{"formula": "RuCo₂Cu", "sg": "I-4m2", "case": "(100) slab, thickness t = 5.3 Å", "xc": "PBEsol+DMFT", "maximum long-time d-shell magnetic moment in the paramagnetic phase [μB]": 1.514, "largest instantaneous d-shell moment m_inst [μB]": 1.844, "effective mass enhancement": 3.291}
{"formula": "Nb3S4", "sg": "P63/m", "xc": "r2SCAN", "density of electronic states g(E) within roughly 0.4 eV on either side of the Fermi level [states/eV per atom]": 0.422}
{"formula": "NbWGe2Si2", "sg": "P4mm", "case": "neutral Ge vacancy (next to 4 Ge, 1 Nb, 1 Si and 4 W), 24-atom cell, from the pure elements", "xc": "MS-B86bl", "remark": "doubtful: it includes the strain energy of another functional's geometry", "formation energy E_f [eV]": 2.6}
{"formula": "Bi6MoO12", "sg": "R-3", "case": "P substituting for O (next to 2 Bi), 1 in 24", "xc": "HSE06", "remark": "doubtful: the cells may differ in a second way, such as a distortion that only some of them made, so their differences needn't come from the stated change", "ΔV/V (per-atom volumes) [%]": 7.306}
{"formula": "A15 V3Pd", "sg": "Pm-3n", "case": "Ir substituting for V, 1 in 24", "xc": "HSE06", "density of electronic states g(E) within roughly 0.4 eV on either side of the Fermi level [states/eV per atom]": 0.795}
{"formula": "HfV₂O₇", "sg": "Pa-3", "case": "zirconium-on-hafnium substitution, 1 out of 4", "xc": "r2SCAN", "calculated largest energy gap near the Fermi level [eV]": 3.025, "calculated highest occupied to lowest unoccupied eigenvalue gap [eV]": 3.025}
{"formula": "Nb₅Mo₄", "sg": "P-3m1", "case": "(10-10) slab, thickness t = 7.8 Å", "xc": "r²SCAN+SOC", "calculated E_g [eV]": 0.0}
{"formula": "HgZn₂S₂Te", "sg": "P3m1", "case": "phosphorus-on-tellurium substitution (next to 4 Zn), 1 out of 8", "xc": "r2SCAN", "ΔE_sub [eV]": 0.5}
{"formula": "Cs₂NiCl₅", "sg": "I4mm", "case": "neutral vacant chlorine site (site 2 of 2), 32-atom simulation cell, with respect to the elemental phases", "xc": "N12", "remark": "doubtful: it includes the strain energy of another functional's geometry", "formation energy E_f [eV]": 0.6}
{"formula": "VAl₄O₇", "sg": "Cmcm", "case": "titanium-on-vanadium substitution, 1 out of 4", "xc": "r²SCAN+D3(BJ)", "remark": "doubtful: it includes the strain energy of another functional's geometry", "ΔE_sub [eV]": -0.5}
{"formula": "RbSbS₂", "sg": "P-1", "case": "lead-on-antimony substitution (site 2 of 2), 12.5% Pb doping", "xc": "LDA", "net spin magnetization integrated over the cell [μB]": 1, "maximum local spin moment [μB]": 0.245}
{"formula": "InNH₅OF₄", "sg": "P-1", "case": "neutral vacant fluorine site (site 1 of 4), 24-atom supercell", "xc": "evGW0@r²SCAN", "calculated largest energy gap near the Fermi level [eV]": 3.336, "calculated highest occupied to lowest unoccupied eigenvalue gap [eV]": 3.017}
{"formula": "Ca₂AuGa", "sg": "Fm-3m", "case": "(110) slab, thickness t = 7.6 Å", "xc": "MACE-MPA-0 (machine-learned potential)", "γ_surf [J/m²]": 0.6}
{"formula": "Pb8S3Se4Te", "sg": "P4/mmm", "case": "Cl substituting for Se (site 2 of 2), 1 in 8", "xc": "LAK", "calculated largest energy gap near the Fermi level [eV]": 0.251, "calculated highest occupied to lowest unoccupied eigenvalue gap [eV]": 0.000}
{"formula": "HfGeSi₂O₈", "sg": "Immm", "case": "neutral vacant silicon site, 48-atom simulation cell, with respect to the elemental phases", "xc": "PBEsol", "formation energy E_f [eV]": 12.9}
{"formula": "HfTeHI", "sg": "R3m", "xc": "rVV10", "calculated E_g [eV]": 1.4}
{"formula": "RhCu₄Zn₅", "sg": "P4/mmm", "case": "(110) slab, thickness t = 6.3 Å", "xc": "PBEsol", "remark": "doubtful: the cells may differ in a second way, such as a distortion that only some of them made, so their differences needn't come from the stated change", "vacuum work function [eV]": 4.8}
{"formula": "Pb2CdSe2Te", "sg": "P-3m1", "case": "neutral Pb vacancy, 24-atom cell", "xc": "HSE06", "calculated largest energy gap near the Fermi level [eV]": 1.109, "calculated highest occupied to lowest unoccupied eigenvalue gap [eV]": 0.125}
{"formula": "RuRhPtAl₃", "sg": "Amm2", "case": "(010) slab, thickness t = 6.2 Å", "xc": "PBEsol", "γ_surf [J/m²]": 2.2}
{"formula": "antiferrodistortive SrTiO₃", "xc": "r2SCAN", "V/N [Å³ per atom]": 12, "experiment": "volume 11.84 Å³/atom (diffraction)"}
{"formula": "TiSi", "sg": "Cmmm", "case": "(100) slab, thickness t = 9.0 Å", "xc": "PBEsol", "vacuum work function [eV]": 4.0}
{"formula": "RuCo₄Ni₂", "sg": "I4mm", "case": "(100) slab, thickness t = 3.8 Å", "xc": "PBEsol+SOC", "vacuum work function [eV]": 4.5}
{"formula": "MgPt₆Bi", "sg": "P4/mmm", "case": "neutral interstitial magnesium, 32-atom simulation cell, with respect to the elemental phases", "xc": "r²SCAN+SOC", "remark": "doubtful: it includes the strain energy of another functional's geometry", "formation energy E_f [eV]": 2.5}
{"formula": "SrScAs", "sg": "P4/nmm", "case": "(100) slab, thickness t = 10.6 Å", "xc": "HSE06", "density of electronic states g(E) within roughly 0.2 eV on either side of the Fermi level [states/eV per atom]": 0.544}
{"formula": "Mg2Zn3S2Te3", "sg": "R3m", "xc": "r²SCAN-L", "calculated E_g [eV]": 1.0}
{"formula": "Ba₂Sr₂Zn", "case": "(001) slab, thickness ≈ 13 Å, indices referred to the ordered cell, La substituted for the outermost Sr", "xc": "HSE06", "vacuum work function [eV]": 2.6}
{"formula": "Na5CuAs2", "sg": "C2/m", "xc": "HSE06", "median optical transition energy E_med [eV]": 3.957}
{"formula": "KLiMgO₂", "sg": "C2/m", "case": "neutral vacant magnesium site, 30-atom supercell", "xc": "HSE06", "calculated largest energy gap near the Fermi level [eV]": 3.228, "calculated highest occupied to lowest unoccupied eigenvalue gap [eV]": 0.771, "net spin magnetization integrated over the cell [μB]": 2, "maximum local spin moment [μB]": 0.692}
{"formula": "Pd₂In", "sg": "Pnma", "xc": "WC", "remark": "doubtful: it includes the strain energy of another functional's geometry", "ΔE_f [eV per atom]": -0.5, "experiment": "formation enthalpy -181.2 kJ/mol, or -0.6261 eV/atom (powder, 320 K, liquid-tin solution calorimetry)"}
{"formula": "K₃H₂F", "sg": "Immm", "xc": "r2SCAN", "harmonic average of the effective mass of holes over crystal directions [m0]": 1.847}
{"formula": "TiMoSn", "sg": "I4/mmm", "case": "(110) slab, thickness t = 8.9 Å", "xc": "SCAN+rVV10", "remark": "doubtful: it includes the strain energy of another functional's geometry", "γ_surf [J/m²]": 1.8}
{"formula": "LaBrI₂", "sg": "P2₁/m", "case": "neutral vacant iodine site (site 2 of 2), 32-atom simulation cell, with respect to the elemental phases", "xc": "HSE06", "remark": "doubtful: it includes the strain energy of another functional's geometry", "formation energy E_f [eV]": 3.0}